Compound & Space group & Case & Functional & Remark & Result & experiment \\
\hline
orthorhombic KAuSe & Cmcm & - & HSE06@PBE & - & calculated Eg^dir 2.985 eV & - \\
trigonal CaMg₂Sb₂ & P-3m1 & at 2 GPa & GW (G₀W₀@PBE) & - & calculated Eg^dir 2.051 eV & - \\
trigonal TiSi₅C₆ & P3m1 & - & r²SCAN & - & hole effective mass mh* harmonically averaged over directions 0.843 m₀ & - \\
orthorhombic Ge₂Pb₅C & Pmm2 & - & HSE & doubtful: it relaxed to a cell whose proportions differ from the given one's by over 8% & calculated electronic band gap 0.00 eV & - \\
trigonal Pb₂HgZnS₄ & P3m1 & - & GGA-PBEsol & - & hole effective mass mh* harmonically averaged over directions 0.357 m₀ & - \\
orthorhombic Ir₂PtCuAl₄ & C222 & - & rVV10 & - & density of states within about 0.2 eV of the Fermi energy 0.325 states/eV per atom & - \\
rock-salt GaN & Fm-3m & ε_[001] = +1%, uniaxial & rSCAN & - & volume 9.5 Å³ per atom & unstrained GaN (P63mc): volume = 11.52 Å³/atom (diffraction) \\
monoclinic ZrSn₂Se₆ & C2/m & - & r2SCAN+rVV10 & doubtful: it includes the strain energy of another functional's geometry & formation energy from the elements -0.77 eV/atom & - \\
BiSbO3 & Pna21 & - & DD-r2SCANH & - & calculated electronic band gap 4.09 eV & - \\
tetragonal ordered Mg₀.₅Cd₀.₅Te & P-4m2 & +1.2% biaxial strain parallel to (001) & LAK & - & strain energy 1.086 meV/atom; mean biaxial stress (tension positive) 0.429 GPa & - \\
rhombohedral Hf₂TiSe₆ & R-3 & - & rVV10 & - & incompressibility 36 GPa & - \\
ZrZnIn & P63/mmc & - & r2SCAN+rVV10 & - & density of states within about 0.2 eV of the Fermi energy 0.804 states/eV per atom & - \\
monoclinic CsK₂Ag₃C₆ & C2/m & - & HSE & - & calculated electronic band gap 3.57 eV & - \\
trigonal Pt₃S₂Se₄ & P3m1 & - & revTPSS & doubtful: it includes the strain energy of another functional's geometry & formation energy from the elements -0.31 eV/atom & - \\
rhombohedral AgTaCl₆ & R-3 & at 1 GPa & HISS & - & calculated electronic band gap 3.78 eV & - \\
Pd3Rh & Pm-3m & on the lattice of Pd3Ag & r²SCAN & doubtful & mean Fermi velocity ⟨vF⟩ 2.508 10⁵ m/s & - \\
tetragonal ordered In₀.₂₅Al₀.₇₅P & P-4m2 & at 1 GPa & PBE0-1/3 & - & calculated Eg^dir 3.377 eV & - \\
ZnAl2Se4 & P-42m & +1.5% uniaxial strain along [110] & SevenNet-l3i5 (machine-learned potential) & - & strain energy 1.196 meV/atom; axial stress under uniaxial loading (tensile positive) 1.035 GPa & - \\
tetragonal BeO & P4₂/mnm & - & r²SCAN & without LO-TO splitting & highest phonon wavenumber at q = 0 (without LO–TO splitting) 996 cm^-1 & BeO (bromellite, P63mc): highest zone-centre phonon = 1097 cm⁻¹ (Raman) \\
trigonal Sn₂S₂SeTe & P3m1 & constrained to the Ti₂S₂SeTe lattice & HSE & - & calculated electronic band gap 0.00 eV & - \\
tetragonal MgAg₂SbS₄ & I-42m & constrained to the MgCu₂SbS₄ lattice & r²SCAN & - & density of states within about 0.2 eV of the Fermi energy 0.332 states/eV per atom & - \\
K2AuCoO4 & Pm & - & HSE & - & net spin moment 0.00 μB/atom & - \\
YZn3Al4 & P4/mmm & - & HSEsol & - & volume 17.8 Å³ per atom & - \\
trigonal NbPt₂S₅Se & P3m1 & - & LDA & doubtful: it includes the strain energy of another functional's geometry & formation energy from the elements -0.68 eV/atom & - \\